DFT results

Q: What does PBE+rVV10L give for a 2D form of Se1 Te1 W1 (P6$_3$mc, #186) (2 layers)?
A: The theoretical electronic band gap is 0.84 eV.

Task: estimate the PBE result for the neutral Si self-interstitial (Si$_{i}$) in diamond cubic elemental silicon (32-atom cell).
Answer: theoretical maximum gap around the Fermi energy 0.534 eV and theoretical energy of the lowest unoccupied state relative to the highest occupied state 0.000 eV
Experimentally, undoped Si (Fd-3m) has a band gap of 1.11 eV (300 K).

Task: estimate the rev-vdW-DF2 result for a 2D form of lead monoselenide.
Answer: theoretical electronic band gap 1.35 eV

Q: What does SCAN give for a thin film exposing the (10-10) face of boron nitride (about 9 Å thick)?
A: The electron affinity (EA) is 2.37 eV.

Q: What does LDA give for the (11-20) facet of C1 Ge2 Sn3 (P3m1, #156) (4.1 Å film)?
A: The IP is 4.84 eV.

Q: What does PBEsol give for the (100) facet of Ag2 Al1 As2 Ga1 I2 (C2, #5) (15.3 Å film)?
A: The IP is 4.88 eV.

Q: What does HSE06 give for a 2D form of Cr1 S3 Si1 (remark: not the ground state; doubtful: the step to a band edge, which was taken from another method's bands, may not hold here)?
A: The theoretical electronic band gap is 2.22 eV.

Task: estimate the PET-OMat-S (machine-learned potential) result for the (0001) facet of hexagonal close-packed elemental ruthenium (4.3 Å film).
Answer: γ$_{surf}$ 2.37 J/m^2

Task: estimate the MACE-MPA-0 (machine-learned potential) result for Hf1 O8 Ti2 Zr1 (I-4, #82).
Answer: mean atomic volume 11.0 Å^3/atom

Q: What does LAK give for a N substitutional on C (NC) (next to 2 Ta and 4 Zr) in C3 Ta2 Zr1 (Pmmn, #59) (16.7% N)?
A: The electronic DOS in a window of about ±0.4 eV centered on the Fermi energy is 0.271 states/eV per atom.

Task: estimate the PBE result for Co1 Si1 V1 (F-43m, #216).
Answer: mean atomic volume 13.2 Å^3/atom
Experimentally, Co1 Si1 V1 (Pnma) has a volume of 12.23 Å³/atom (293 K, diffraction).

Task: estimate the PBE+D3(BJ) result for Mo3ReS4Te4 (Pm).
Answer: Mo–neighbour distance averaged over the 2 closest atoms 2.407 Å

Q: What does LDA give for the (11-20) facet of Al2 In1 Sb1 Sr1 (P3m1, #156) (6.8 Å film)?
A: The theoretical electronic band gap is 0.00 eV.

Q: What does PBE give for a neutral interstitial Li atom (Li$_{i}$) in Ge7 Si3 (Cm, #8) (30-atom cell, Ge-rich) (remark: doubtful: it includes the strain energy of another functional's geometry)?
A: The ΔE$_f$ is 0.40 eV.

Task: estimate the LDA result for Ba2 Hf1 O9 Sr1 Ti2 (Cmmm, #65).
Answer: theoretical electronic band gap 2.07 eV

Q: What does SevenNet-l3i5 (machine-learned potential) give for cubic perovskite CsHgF$_3$ (Pm-3m, #221)?
A: The mean atomic volume is 20.3 Å^3/atom.
Experimentally, CsHgF3 (Pm-3m) has a volume of 19.09 Å³/atom (diffraction).

Task: estimate the r²SCAN result for a neutral vacant Ge site (VGe) (site 2 of 2) in Ge2 Hf1 O8 Zr1 (C2, #5) (24-atom cell).
Answer: net spin magnetization integrated over the cell 4 μB and largest local spin magnetic moment μ$_{spin}$ 0.692 μB

Task: estimate the r²SCAN result for the (0001) facet of As2 Mo2 O1 (R-3m, #166) (12.6 Å film) (remark: doubtful: it includes the strain energy of another functional's geometry).
Answer: γ$_{surf}$ 0.55 J/m^2

Task: estimate the LDA result for a 2D form of Mo1 Re1 S2 Se2 (Cm, #8) (2 layers) (remark: doubtful).
Answer: electron work function 4.81 eV

Task: estimate the PBE result for the neutral Ge self-interstitial (Ge$_{i}$) in Ge3 Si7 (Cm, #8) (30-atom cell, Si-rich) (remark: doubtful: it includes the strain energy of another functional's geometry).
Answer: ΔE$_f$ 4.01 eV

Task: estimate the HSE06 result for a substitutional As atom (AsC) in a sheet of carbon (1 in 32) (remark: doubtful).
Answer: theoretical maximum gap around the Fermi energy 0.950 eV and net spin magnetization integrated over the cell 1 μB

Task: estimate the rev-vdW-DF2 result for a sheet of NbSe2 (P63/mmc) (2 layers).
Answer: electron work function 5.77 eV
In the lab, NbSe2 (P63/mmc) shows a work function of 5.9 eV.

Task: estimate the optB88-vdW result for a sheet of Pt4S4TeSe3 (remark: doubtful: the cell and its end members may not have kept one structure).
Answer: alloy formation energy referenced to the corresponding PtSSe and PtSTe sheets -1.963 meV atom⁻¹

Task: estimate the revPBE+D3(BJ) result for Br1 Cl1 Cs1 Li1 (P4/nmm, #129).
Answer: isotropic shear modulus μ (Hill approximation) 7.50 GPa, Young's modulus (Voigt–Reuss–Hill average) 19.46 GPa, single-crystal elastic constant C11 26.03 GPa, single-crystal elastic constant C12 20.65 GPa, single-crystal elastic constant C13 4.29 GPa and single-crystal elastic constant C33 33.82 GPa